Simulation summary

Cs2BaW2O8 in C2/c, #15 by r²SCAN => volume per atom 20.1 A^3/atom
NaBaAs in P4/nmm, #129 by r2SCAN+rVV10 => volume per atom 29.8 A^3/atom
Ti2BCl2 in R-3m, #166 by r²SCAN => volume per atom 16.8 A^3/atom
Na3Si5B3O16 in P63 by PBEsol => volume per atom 11.1 A^3/atom
antifluorite Li2S by r²SCAN => volume per atom 15.3 A^3/atom [experiment: volume 15.62 Å³/atom (diffraction)]
LiY2Os in Fm-3m, #225 by r2SCAN+rVV10 => volume per atom 20.6 A^3/atom
Sr2AlH4I3 in P2_1, #4 by r2SCAN+rVV10 => volume per atom 26.9 A^3/atom
Rb5TeCl3 in Cmcm, #63 by r2SCAN+rVV10 => volume per atom 38.7 A^3/atom
Ba3AlN3 in P63/m by r²SCAN => volume per atom 23.2 A^3/atom
Ba2YAsO6 in Fm-3m, #225 by r²SCAN => volume per atom 13.8 A^3/atom
ZrPtAu in I4mm, #107 by r2SCAN+rVV10 => volume per atom 17.9 A^3/atom
Ca3S2F2 in R-3m by r²SCAN => volume per atom 18.9 A^3/atom
Rb2PdAs2 in Cmcm, #63 by r2SCAN+rVV10 => volume per atom 30.0 A^3/atom
α-CaAlF5 in C2/c, #15 by r²SCAN => volume per atom 13.1 A^3/atom [experiment: volume 13.09 Å³/atom (diffraction)]
TlAl(SO4)2 in P-3, #147 by r²SCAN => volume per atom 13.6 A^3/atom
CsLiSc2O4 in R3m by r²SCAN => volume per atom 13.6 A^3/atom
SrAlSi in P-6m2 by r2SCAN+rVV10 => volume per atom 24.7 A^3/atom
V2Au6AlC in P2/m, #10 by r²SCAN => volume per atom 15.3 A^3/atom
K2ZrO3 in Cmcm, #63 by r²SCAN => volume per atom 17.9 A^3/atom [experiment: K2ZrO3 (Pnma): volume 18.20 Å³/atom (diffraction)]
Ca5Pt2As in I4/mcm by r²SCAN => volume per atom 25.9 A^3/atom
TiBH in Cmcm, #63 by r²SCAN => volume per atom 7.9 A^3/atom
Ho2RuPt in P21/m by r²SCAN => volume per atom 22.2 A^3/atom
CsIr2P2 in I4/mmm, #139 by r²SCAN => volume per atom 22.5 A^3/atom
Sr4Cu13 in R-3m by PBE => volume per atom 20.8 A^3/atom
cubic YOF in F-43m, #216 by r2SCAN+D4 => volume per atom 12.9 A^3/atom [experiment: YOF (R-3m): volume 13.10 Å³/atom (diffraction)]
Dy2TeO6 in P321, #150 by r²SCAN => volume per atom 13.6 A^3/atom
AuZr3N2 in Cmcm, #63 by r²SCAN => volume per atom 14.7 A^3/atom
Ca3H2CO4 in C2, #5 by r²SCAN => volume per atom 10.8 A^3/atom
tetragonal GeAs by r²SCAN => volume per atom 20.4 A^3/atom
tetragonal BiOI by HSE06+D3 => volume per atom 23.2 A^3/atom [experiment: volume 24.34 Å³/atom (295 K, diffraction)]
Ba2As2O7 in Pnma, #62 by r²SCAN => volume per atom 17.9 A^3/atom
BaSc4Au3Sn in P4/nmm by r²SCAN => volume per atom 24.5 A^3/atom